First-principles data

With PBEsol, we obtain for InAl2As2Sb (P3m1) an arithmetic mean of the Voigt and Reuss shear moduli of 28.32 GPa, a Young's modulus (Voigt–Reuss–Hill average) of 72.95 GPa, a second-order elastic constant C11 of 96.87 GPa, a second-order elastic constant C12 of 37.38 GPa, a second-order elastic constant C13 of 33.37 GPa and a second-order elastic constant C33 of 114.9 GPa.

With MACE-MPA-0 (machine-learned potential), we obtain for GeSi3 (P3m1) an arithmetic mean of the Voigt and Reuss shear moduli of 49.74 GPa, a Young's modulus (Voigt–Reuss–Hill average) of 124.0 GPa, a second-order elastic constant C11 of 149.8 GPa, a second-order elastic constant C12 of 55.07 GPa, a second-order elastic constant C13 of 33.62 GPa and a second-order elastic constant C33 of 189.5 GPa.

With PET-OMat-S (machine-learned potential), we obtain for TiSiC2 (R3m) an arithmetic mean of the Voigt and Reuss shear moduli of 68.31 GPa, a Young's modulus (Voigt–Reuss–Hill average) of 181.0 GPa, a second-order elastic constant C11 of 316.5 GPa, a second-order elastic constant C12 of 99.38 GPa, a second-order elastic constant C13 of 92.69 GPa and a second-order elastic constant C33 of 347.8 GPa.

With MACE-MPA-0 (machine-learned potential), we obtain for wurtzite HgTe an arithmetic mean of the Voigt and Reuss shear moduli of 13.20 GPa, a Young's modulus (Voigt–Reuss–Hill average) of 35.19 GPa, a second-order elastic constant C11 of 56.11 GPa, a second-order elastic constant C12 of 30.38 GPa, a second-order elastic constant C13 of 21.70 GPa and a second-order elastic constant C33 of 56.59 GPa. Experiment gives HgTe (F-43m) a shear modulus of 14.7 GPa and a Young's modulus of 39.4 GPa (290 K, Hill average from single-crystal stiffnesses).

With MACE-MPA-0 (machine-learned potential), we obtain for TiZrC2 (P4/mmm) an arithmetic mean of the Voigt and Reuss shear moduli of 172.5 GPa, a Young's modulus (Voigt–Reuss–Hill average) of 416.0 GPa, a second-order elastic constant C11 of 462.9 GPa, a second-order elastic constant C12 of 144.2 GPa, a second-order elastic constant C13 of 105.9 GPa and a second-order elastic constant C33 of 485.0 GPa.

With PBE, we obtain for SnSiO4 (F-43m) an arithmetic mean of the Voigt and Reuss shear moduli of 24.15 GPa, a Young's modulus (Voigt–Reuss–Hill average) of 66.94 GPa, a second-order elastic constant C11 of 113.9 GPa, a second-order elastic constant C12 of 90.06 GPa and a second-order elastic constant C44 of 38.61 GPa.

Calculations on rock-salt ZnO (Fm-3m) with PBEsol yield an arithmetic mean of the Voigt and Reuss shear moduli of 69.87 GPa, a Young's modulus (Voigt–Reuss–Hill average) of 186.7 GPa and a second-order elastic constant C44 of 84.48 GPa. Experiment gives ZnO (P63mc) a shear modulus of 45.5 GPa (single crystal, 298 K) and a Young's modulus of 123.5 GPa (ceramic, pore-free).

Calculations on Sc5RuN6 (scandium ruthenium nitride) (P-3m1) with PET-OMat-S (machine-learned potential) yield an arithmetic mean of the Voigt and Reuss shear moduli of 112.0 GPa, a Young's modulus (Voigt–Reuss–Hill average) of 285.0 GPa, a second-order elastic constant C11 of 333.4 GPa, a second-order elastic constant C12 of 144.5 GPa, a second-order elastic constant C13 of 146.2 GPa and a second-order elastic constant C33 of 334.9 GPa.

With PET-OMat-S (machine-learned potential), we obtain for RuNi3Ge2Si2 (Pm) an arithmetic mean of the Voigt and Reuss shear moduli of 73.64 GPa, a Young's modulus (Voigt–Reuss–Hill average) of 192.0 GPa, a Poisson's ratio (Voigt–Reuss–Hill average) of 0.303, a longitudinal wave speed cL in a polycrystal of 5.902 km s⁻¹, a transverse elastic wave velocity in the polycrystal of 3.136 km s⁻¹ and a ΘD (elastic) of 440.7 K.

With PET-OMat-S (machine-learned potential), we obtain for HfTa3C4 (hafnium tantalum carbide) (Pm-3m) an arithmetic mean of the Voigt and Reuss shear moduli of 184.9 GPa, a Young's modulus (Voigt–Reuss–Hill average) of 457.4 GPa, a second-order elastic constant C11 of 623.3 GPa, a second-order elastic constant C12 of 123.4 GPa, a second-order elastic constant C44 of 150.8 GPa and a Poisson's ratio (Voigt–Reuss–Hill average) of 0.237.

Calculations on AlSbP2F2 (P2/m) with PET-MAD-S 1.6 (machine-learned potential) yield an arithmetic mean of the Voigt and Reuss shear moduli of 21.22 GPa and a Young's modulus (Voigt–Reuss–Hill average) of 56.52 GPa.

With MACE-MPA-0 (machine-learned potential), we obtain for NbZrTa2Si8 (Amm2) an arithmetic mean of the Voigt and Reuss shear moduli of 98.51 GPa, a Young's modulus (Voigt–Reuss–Hill average) of 248.2 GPa, a Poisson's ratio (Voigt–Reuss–Hill average) of 0.260, a longitudinal wave speed cL in a polycrystal of 6.581 km s⁻¹, a transverse elastic wave velocity in the polycrystal of 3.748 km s⁻¹ and a ΘD (elastic) of 500.6 K.